First-principles data

Task: estimate the PBEsol result for CoNiGeSi (100) (space group P2₁, no. 4) (4.6 Å film).
Answer: WF 4.86 eV

Q: What does PBEsol give for the (110) surface of Ru2ZnGe (space group P4/mmm) (6.3 Å film)?
A: The WF is 4.79 eV.

Measurements on Te (A8, P3121) find a work function of 4.76 eV (photoelectric).
Q: What does PBEsol give for the (10-11) surface of trigonal Te (space group P3121) (14.8 Å film)?
A: The WF is 5.22 eV.

Task: estimate the PBEsol result for a thin (101̄0)-oriented layer of molybdenum phosphide (MoP) (about 14 Å thick, with As for the outermost P).
Answer: WF 4.67 eV

Q: What does r2SCAN give for a (100) film of MnAlGe (about 8 Å thick, with Hf for the outermost Mn)?
A: The WF is 3.47 eV.

Measurements on TaSe2 (P63/mmc) find a work function of 5.5 eV (film, 4 layers, in-situ ultraviolet photoemission).
Task: estimate the PBE+D3(BJ) result for a sheet of TaSe2 (space group P63/mmc) (1 layer).
Answer: WF 5.35 eV

Q: What does r2SCAN give for TiTaAl₄ (010) (space group Amm2, no. 38) (7.7 Å film)?
A: The WF is 4.39 eV.

Q: What does PBEsol give for the (010) surface of TaNbAs4 (space group Cm) (6.7 Å film)?
A: The WF is 4.60 eV.

Q: What does revPBE+SOC give for a thin (010)-oriented layer of ordered W₀.₅Mo₀.₅Si₂ (about 8 Å thick ({001} on the underlying tetragonal axes), with Al for the outermost Si)?
A: The WF is 3.19 eV.

Task: estimate the PBE result for CoNi₂Si₆ (112̄0) (space group P3̄m1, no. 164) (7.6 Å film).
Answer: WF 4.87 eV

Task: estimate the PBE+D3(BJ) result for the (100) surface of AgCu2AuSn2 (space group I4mm) (8.2 Å film).
Answer: WF 4.26 eV

Q: What does PBEsol give for a thin (110)-oriented layer of NiPd (about 8 Å thick ({100} on the underlying cubic axes), with Au for the outermost Ni)?
A: The WF is 5.36 eV.